PbSi4CGe4 in R3m, no. 160, at 4 GPa; PBE+rVV10L; average DOS within approximately ±0.2 eV of the Fermi level: 0.243 states/eV per atom
titanium(II) bromide, two-dimensional crystal; WC (remark: doubtful: the gap is so narrow that the bands may be inverted); directionally averaged hole effective mass (harmonic mean): 1.793 m0
VFe5Sn2Ge2 in Cm; PBE; density ρ: 7.832 g/cm^3; average distance from each atom to its closest neighbor: 2.546 angstrom; a: 9.017 angstrom; unit cell dimension b: 5.211 angstrom; c-axis lattice parameter: 7.051 angstrom; lattice angle β of the conventional cell: 114.2 deg
ilmenite-type MgGeO3 in R-3; PBEsol; cell volume per atom: 10 A^3/atom; vs observed: volume 9.67 Å³/atom (diffraction)